Simulation summary

At the r2SCAN+rVV10 level, hexagonal Ta4TiSe6S2 (P6_3/mmc) shows a heat of formation of -1.13 eV/atom.
According to PBEsol, cubic InCo4Fe3 (Im-3m) has a heat of formation of 0.11 eV/atom.
According to r2SCAN, Mo2CrB2 (P4/mbm) has a heat of formation of -0.43 eV/atom.
At the r2SCAN+U+rVV10 level, hexagonal MnF3 (P6/m) shows a heat of formation of -2.73 eV/atom. In experiments on MnF3 (C2/c), the formation enthalpy is -1071.1 kJ/mol (298 K).
At the r2SCAN+U level, tetragonal Cu5O4 (P4/mbm) shows a heat of formation of -0.70 eV/atom.
At the r2SCAN level, Cu2TaAl (P21) shows a heat of formation of -0.20 eV/atom.
At the r2SCAN level, orthorhombic Ir2Sc2B (Pmmm) shows a heat of formation of -0.77 eV/atom.
According to r2SCAN+U, NiCoIr2O6 (Pmn21) has a heat of formation of -1.05 eV/atom.
According to r2SCAN, Fe4Ge3 (P-3m1) has a heat of formation of -0.01 eV/atom.
At the r2SCAN level, Ba2AlNbO6 (Fm-3m) shows a heat of formation of -3.23 eV/atom.
At the r2SCAN level, orthorhombic RhFe2 (Pmma) shows a heat of formation of -0.20 eV/atom.
At the r2SCANh level, rhombohedral TaHfN3 (R-3) shows a heat of formation of -1.53 eV/atom.
According to r2SCAN+U, PrFeO3 (Pnma) has a heat of formation of -2.78 eV/atom. In experiments on it, the formation enthalpy is -1365 kJ/mol, or -2.829 eV/atom (compiled experimental thermochemistry).
According to r2SCAN+rVV10, rhombohedral Pt2HfMgSb2 (R3m) has a heat of formation of -0.93 eV/atom.
According to r2SCAN, Fe2Al2Si3 (P-1) has a heat of formation of -0.12 eV/atom.
According to r2SCAN+rVV10, Tl4SnS3 (Cm) has a heat of formation of -0.42 eV/atom.
According to r2SCAN+rVV10, monoclinic WTiO5 (P2_1) has a heat of formation of -2.76 eV/atom.
According to r2SCAN+rVV10, hexagonal Y5Si3C (P6_3/mcm) has a heat of formation of -0.74 eV/atom.
At the r2SCAN level, La3Y2Si5 (Cmcm) shows a heat of formation of -0.84 eV/atom.
According to r2SCAN, triclinic AlF (P1) has a heat of formation of -2.52 eV/atom.
According to r2SCAN, monoclinic YGePo (P2_1/m) (spin polarisation off) has a heat of formation of -0.82 eV/atom.
According to r2SCAN+rVV10, LiBrF4 (P4/nmm) has a heat of formation of -1.67 eV/atom.
At the r2SCAN level, witherite (BaCO3) shows a heat of formation of -2.43 eV/atom. Experiment gives it a formation enthalpy of -1217 kJ/mol (298 K).
At the r2SCAN+U level, tetragonal V6ZrO8 (I-42m) shows a heat of formation of -2.38 eV/atom.
According to r2SCAN+rVV10, GeMoSe5 (P-1) has a heat of formation of -0.43 eV/atom.
At the r2SCAN+rVV10 level, AgGeSiTe4 (C2/c) shows a heat of formation of -0.06 eV/atom.
According to r2SCANh, rhombohedral Hg2PbO2 (R-3m) has a heat of formation of -0.55 eV/atom.
At the r2SCAN level, monoclinic Ga2Mg2O3 (C2/m) shows a heat of formation of -2.15 eV/atom.
At the r2SCAN level, trigonal Co2WNb (P-3) shows a heat of formation of 0.01 eV/atom.
According to r2SCAN, tetragonal Pt3Sb (I4/mmm) has a heat of formation of -0.18 eV/atom.
According to HSEsol, monoclinic CaBeC2O6 (C2) has a heat of formation of -2.23 eV/atom.
At the r2SCAN level, monoclinic AlScSiO5 (P2_1/c) shows a heat of formation of -3.33 eV/atom.